{"compound": "lutetium iron oxide LuFe₂O₄", "space_group": "P1, triclinic", "method": "r2SCAN+U", "nearest neighbours (Fe–O) [Å]": 1.92, "nearest neighbours (Lu–O) [Å]": 2.20}
{"compound": "calcium silver cobalt fluoride CaAgCoF₆", "space_group": "Cc, monoclinic", "method": "HSE06", "sizes of the largest moments within atomic spheres (Co) [μB]": 3.20, "sizes of the largest moments within atomic spheres (F) [μB]": 0.11}
{"compound": "strontium zinc molybdenum oxide Sr₂ZnMoO₆", "space_group": "Fm3̄m, cubic", "method": "HSE06", "calculated least direct gap [eV]": 3.68, "calculated band gap with spin-orbit coupling [eV]": 3.51, "observed": "Sr2ZnMoO6 (I4/m): band gap = 2.7 eV (powder, diffuse reflectance)"}
{"compound": "Pd₆GaBi intermetallic", "space_group": "P4/mmm, tetragonal", "method": "r2SCAN", "colour CIELAB (L*)": 86, "colour CIELAB (a*)": 0.00, "colour CIELAB (b*)": 1, "colour CIELAB (C*)": 1}